Computed values

FeN in F-43m, #216
functional: r2SCAN
bulk modulus: 168 GPa
lab value: FeN (P63/mmc): bulk modulus = 185 GPa (single crystal, single-crystal synchrotron XRD in a diamond anvil cell)

Ti8CN4 in P-4m2, #115
functional: r2SCAN
bulk modulus: 215 GPa

AgAl31Sb8As24 in R3m, #160
functional: r2SCAN+rVV10
bulk modulus: 70 GPa

Y3ScO in Pm-3m, #221
functional: r2SCAN
bulk modulus: 66 GPa

DyCuSn in P6_3mc, #186
functional: r2SCAN
bulk modulus: 86 GPa

VCrCo6 in P-6m2, #187
functional: r2SCAN
bulk modulus: 179 GPa

G-phase Sc6Ni16Si7
functional: r2SCAN
bulk modulus: 176 GPa

weberite-type Pr3NbO7
functional: r2SCAN
bulk modulus: 136 GPa

ScZr2Bi in Cmcm, #63
functional: r2SCAN
bulk modulus: 80 GPa

Ba2SnSb3 in Pnma, #62
functional: r2SCAN+rVV10
bulk modulus: 32 GPa

Ni2FeSbO6 in R3, #146
functional: r2SCAN+U
bulk modulus: 199 GPa

Ca5B3N6 in Im-3m, #229
functional: r2SCAN
bulk modulus: 96 GPa